Al<sub>2</sub>CTe in I-42d, tetragonal
functional: r2SCAN+rVV10
ρ<sub>calc</sub>: 4.33 g/cm3
signed distance to the hull of all other phases (positive above): 89 meV per atom
cohesive energy per atom: 4.69 eV/atom

RbMo3S3 in P63/m
functional: r²SCAN
ρ<sub>calc</sub>: 4.92 g/cm3
signed distance to the hull of all other phases (positive above): -44 meV per atom
cohesive energy per atom: 4.74 eV/atom

VCr2C2 in Cmcm
functional: r²SCAN
root-mean-square band velocity at E<sub>F</sub>: 2.13 10⁵ m/s

La<sub>2</sub>MnRhO<sub>6</sub> in C2/m, monoclinic
functional: r²SCAN
magnetization M: 0.00 Bohr magnetons per atom
measured: LaRh0.5Mn0.5O3 (perovskite, partially B-site disordered, Pnma): saturation moment per atom 0.34 μB (film, 10 K, SQUID magnetometry)

monoclinic LuKRb2F6
functional: r2SCAN, of the electrons alone, at long wavelengths
refr. index: 1.418
double refraction: 0.004

AgBr (silver bromide) in F-43m, cubic
functional: r²SCAN
E<sub>form</sub>: -0.42 eV/atom
measured: AgBr (Fm-3m): formation enthalpy -0.52013 eV/atom (298 K)

LiScIrAl in F-43m, cubic
functional: r²SCAN
magnetization M: 0.00 Bohr magnetons per atom

Ca3SbN in P63/mmc
functional: r²SCAN
ρ<sub>calc</sub>: 3.71 g/cm3
signed distance to the hull of all other phases (positive above): -126 meV per atom
cohesive energy per atom: 4.01 eV/atom

BiO<sub>2</sub> (bismuth dioxide) in C2/c, monoclinic
functional: r2SCAN+rVV10
E<sub>form</sub>: -1.18 eV/atom

AgGaSnSe<sub>4</sub> in I-4, tetragonal
functional: r²SCAN
atomic volume: 27.5 Å³ per atom

Y<sub>2</sub>Th<sub>2</sub>FeC<sub>3</sub> in Immm, orthorhombic
functional: the learned potential PET-OMATPES, at its own relaxed structure and not DFT's
volume after relaxation with a machine learning potential: 19.57 Å³ per atom
MLFF-predicted E<sub>form</sub> after MLFF relaxation: -0.340 eV/atom
MLIP energy above competing phases (MLIP-relaxed structures): 55 meV per atom

K<sub>2</sub>Pt<sub>3</sub>O<sub>4</sub> in R-3m, rhombohedral
functional: r²SCAN
electronic dielectric constant: 4.48
lowest optic-mode frequency ω<sub>opt</sub>,min: 55 1/cm
highest Γ-point phonon frequency including LO–TO splitting: 602 1/cm
K vibrational wavenumber (in phase with its own images): 103 1/cm

Sr2LaTaO6 in P21/c, temperature: 300
functional: r²SCAN
fraction of the phonon thermal conductivity carried by interband tunneling at 300 K (r2SCAN BTE): 27 %
proportion of heat-carrying phonon scattering due to four-phonon interactions in an r2SCAN BTE calculation at 300 K: 16 %

TlZnS<sub>2</sub> in P-3m1, trigonal
functional: HSE06
calculated energy gap: 1.50 eV

LaThPd<sub>2</sub>Si<sub>6</sub> in P4mm, tetragonal, element: Pd
functional: r2SCAN, with a core hole
site-averaged palladium 3d5/2 XPS binding energy calculated with a core hole: 337.86 eV
range of Pd 3d5/2 core-level binding energies across sites: 0.13 eV

CsCuCd<sub>2</sub>Te<sub>3</sub> in Ama2, orthorhombic
functional: r²SCAN
electronic dielectric constant: 7.81